{"compound": "ordered In0.25Ga0.75N", "space_group": "I-42m", "system": "temperature: 300", "method": "HSE06", "lattice thermal conductivity along c at 300 K by the Boltzmann equation in HSE06 [W/(m K)]": 85.67, "measured": "In0.25Ga0.75N (alloy, P63mc): thermal conductivity = 2.8 W/(m K) (film, 608 nm, 295 K, time-domain thermoreflectance)"}
{"compound": "ZnAlON", "space_group": "R3m", "system": "temperature: 300, grain: 20", "method": "HSE06", "lattice thermal conductivity along c at 300 K by the Boltzmann equation in HSE06 [W/(m K)]": 42.88}
{"compound": "ordered In0.5Al0.5N", "space_group": "I-42d", "system": "temperature: 300", "method": "HSE06", "lattice thermal conductivity along c at 300 K by the Boltzmann equation in HSE06 [W/(m K)]": 54.43}
{"compound": "CsTlCu2O2", "space_group": "Imm2", "system": "temperature: 300", "method": "HSE06", "lattice thermal conductivity along c at 300 K by the Boltzmann equation in HSE06 [W/(m K)]": 0.44}
{"compound": "chalcopyrite BeSiN2", "space_group": "I-42d", "system": "temperature: 300", "method": "HSE06", "lattice thermal conductivity along c at 300 K by the Boltzmann equation in HSE06 [W/(m K)]": 216.71}
{"compound": "Ca2Tm3As3TeS", "space_group": "Cm", "system": "temperature: 300", "method": "HSE06", "lattice thermal conductivity along c at 300 K by the Boltzmann equation in HSE06 [W/(m K)]": 3.55}
{"compound": "ZnGa2GeP4", "space_group": "I-4", "system": "temperature: 300", "method": "HSE06", "lattice thermal conductivity along c at 300 K by the Boltzmann equation in HSE06 [W/(m K)]": 57.64}
{"compound": "O3-NaScO2", "system": "temperature: 300", "method": "HSE06", "lattice thermal conductivity along c at 300 K by the Boltzmann equation in HSE06 [W/(m K)]": 6.58}
{"compound": "BaDyAgTe3", "space_group": "Cmcm", "system": "temperature: 300", "method": "HSE06", "lattice thermal conductivity along c at 300 K by the Boltzmann equation in HSE06 [W/(m K)]": 0.91}
{"compound": "wurtzite ZnS", "space_group": "P63mc", "system": "temperature: 300", "method": "HSE06", "lattice thermal conductivity along c at 300 K by the Boltzmann equation in HSE06 [W/(m K)]": 36.61, "measured": "ZnS (sphalerite, F-43m): thermal conductivity = 26.6 W/(m K) (single crystal, 273 K)"}
{"compound": "TlCuCdSiS4", "space_group": "P31", "system": "temperature: 300", "method": "HSE06", "lattice thermal conductivity along c at 300 K by the Boltzmann equation in HSE06 [W/(m K)]": 0.61}
{"compound": "SnTa4O11", "space_group": "P2/c", "system": "temperature: 300", "method": "HSE06", "lattice thermal conductivity along c at 300 K by the Boltzmann equation in HSE06 [W/(m K)]": 5.05}
{"compound": "Re2Fe3Si8", "space_group": "I41/a", "system": "temperature: 300", "method": "HSE06", "lattice thermal conductivity along c at 300 K by the Boltzmann equation in HSE06 [W/(m K)]": 7.51}
{"compound": "Ca2V2O7", "space_group": "C2/m", "system": "temperature: 300", "method": "HSE06", "lattice thermal conductivity along c at 300 K by the Boltzmann equation in HSE06 [W/(m K)]": 3.89}
{"compound": "ZnGa2SnN4", "space_group": "P-42m", "system": "temperature: 300, grain: 20", "method": "HSE06", "lattice thermal conductivity along c at 300 K by the Boltzmann equation in HSE06 [W/(m K)]": 76.73}
{"compound": "MgBeTe2", "space_group": "Pna21", "system": "temperature: 300", "method": "HSE06", "lattice thermal conductivity along c at 300 K by the Boltzmann equation in HSE06 [W/(m K)]": 13.87, "rise in the lattice thermal conductivity in HSE06 at 300 K with one isotope of each element [%]": 13.1}
{"compound": "Si3As4", "space_group": "C2/m", "system": "temperature: 300", "method": "HSE06", "lattice thermal conductivity along c at 300 K by the Boltzmann equation in HSE06 [W/(m K)]": 8.70}
{"compound": "LiCu2TaS4", "space_group": "P-42m", "system": "temperature: 300", "method": "HSE06", "lattice thermal conductivity along c at 300 K by the Boltzmann equation in HSE06 [W/(m K)]": 1.93}
{"compound": "ReSeS", "space_group": "P-1", "system": "temperature: 300", "method": "HSE06+D3", "lattice thermal conductivity along c at 300 K by the Boltzmann equation in HSE06 [W/(m K)]": 7.15}
{"compound": "Na4NiPtO4", "space_group": "Pmmm", "system": "temperature: 300", "method": "HSE06", "lattice thermal conductivity along c at 300 K by the Boltzmann equation in HSE06 [W/(m K)]": 3.93}
{"compound": "AlVO4", "space_group": "C2/m", "system": "temperature: 300", "method": "HSE06", "lattice thermal conductivity along c at 300 K by the Boltzmann equation in HSE06 [W/(m K)]": 9.90}
{"compound": "TiTaOs4AlSi", "space_group": "P4/mmm", "system": "temperature: 300", "method": "HSE06", "lattice thermal conductivity along c at 300 K by the Boltzmann equation in HSE06 [W/(m K)]": 20.05}
{"compound": "VO(AsO4)", "space_group": "P4/n", "system": "temperature: 300", "method": "HSE06+D3", "lattice thermal conductivity along c at 300 K by the Boltzmann equation in HSE06 [W/(m K)]": 3.41}
{"compound": "stannite-type CuZn2GaSe4", "system": "temperature: 300", "method": "HSE06", "lattice thermal conductivity along c at 300 K by the Boltzmann equation in HSE06 [W/(m K)]": 9.23}
{"compound": "PtTiO4", "space_group": "Cmmm", "system": "temperature: 300", "method": "HSE06", "lattice thermal conductivity along c at 300 K by the Boltzmann equation in HSE06 [W/(m K)]": 41.96}
{"compound": "ordered Mg0.5Cd0.5S", "space_group": "P3m1", "system": "temperature: 300", "method": "HSE06", "lattice thermal conductivity along c at 300 K by the Boltzmann equation in HSE06 [W/(m K)]": 4.53}
{"compound": "PbThMo10Re2Se4S12", "space_group": "P-1", "system": "temperature: 300", "method": "HSE06", "lattice thermal conductivity along c at 300 K by the Boltzmann equation in HSE06 [W/(m K)]": 0.97}
{"compound": "Na2NiO2", "space_group": "Immm", "system": "temperature: 300", "method": "HSE06", "lattice thermal conductivity along c at 300 K by the Boltzmann equation in HSE06 [W/(m K)]": 9.37}
{"compound": "ZnBe2O3", "space_group": "I-4m2", "system": "temperature: 300", "method": "HSE06", "lattice thermal conductivity along c at 300 K by the Boltzmann equation in HSE06 [W/(m K)]": 26.92}
{"compound": "hexagonal InGaO3", "space_group": "P63/mmc", "system": "temperature: 300", "method": "HSE06", "lattice thermal conductivity along c at 300 K by the Boltzmann equation in HSE06 [W/(m K)]": 19.76}
{"compound": "CaGe(BO3)2", "space_group": "R-3", "system": "temperature: 300", "method": "HSE06", "lattice thermal conductivity along c at 300 K by the Boltzmann equation in HSE06 [W/(m K)]": 8.33}
{"compound": "HoIr3O6", "space_group": "C2/m", "system": "temperature: 300", "method": "HSE06", "lattice thermal conductivity along c at 300 K by the Boltzmann equation in HSE06 [W/(m K)]": 9.90}